Computed values

| compound | symmetry | case | functional | remark | calculated band gap [eV] | observed |
|---|---|---|---|---|---|---|
| Sr3OTe2 | C2/c | - | DD-RSH-CAM with spin-orbit coupling | - | 3.69 | - |
| InS | Pnnm | - | hybrid DFT (HSE06) | - | 2.22 | band gap 1.9 eV (single crystal, 300 K, optical measurements) |
| MgSO4 | Pnma | - | hybrid DFT (HSE06) | - | 7.84 | - |
| Ba₁₅CdO₆₄Ti₂₄ | Cm | - | hybrid DFT (HSE06) | - | 4.27 | - |
| BaPt₅ | P6/mmm | - | hybrid DFT (HSE06) | - | 0.00 | - |
| In2V2O7 | C2/m | - | r2SCAN+U+rVV10 | - | 0.54 | - |
| AgKTe | P4/nmm | - | hybrid DFT (HSE06) | - | 1.62 | - |
| CdCu₂GeS₃Se | Cm | - | hybrid DFT (HSE06) | - | 1.41 | - |
| ordered CuIn₀.₅Al₀.₅S₂ | I4̄ | - | hybrid DFT (HSE06) | - | 2.07 | - |
| FeSiV | Ima2 | no spin | DFT (r2SCAN) | - | 0.00 | - |
| Bi₄O₄Se₃ | Amm2 | - | HSEsol | - | 1.20 | - |
| LiAlTe2 | I-42d | - | DD-r2SCANH with spin-orbit coupling | - | 3.35 | - |
| LiLaSb | P-6m2 | - | r2SCAN+rVV10 | - | 0.00 | - |
| In3O3N | R-3m | - | hybrid DFT (HSE06) | - | 1.41 | - |
| NiTe₄Zr₂ | Cm | - | hybrid DFT (HSE06) | - | 0.00 | - |
| Dy₃Se₂Te | Immm | - | r2SCAN+rVV10 | 4f levels left out | 0.00 | - |
| AcBi₃S₆ | P2₁/m | - | hybrid DFT (HSE06) | - | 1.91 | - |
| Tl2Se3 | P61 | - | DFT (r2SCAN) | - | 0.13 | - |
| La₁₅Mo₈O₄₈Y | Cm | - | hybrid DFT (HSE06) | - | 5.01 | - |
| Mg₄Nb₂O₉ | P3̄c1 | - | hybrid DFT (HSE06) | - | 5.38 | - |
| YBiMgSe4 | P2/m | start: r²SCAN | GW (G₀W₀@r2SCAN) | - | 2.04 | - |
| rock-salt CaTe | Fm-3m | - | DD-RSH-CAM with spin-orbit coupling | - | 2.22 | optical gap 4.1 eV |
| In₆O₁₂W | R3̄ | - | hybrid DFT (HSE06) | - | 3.70 | - |
| AuCuGa₂Se₂Te₂ | C2 | - | hybrid DFT (HSE06) | - | 0.74 | - |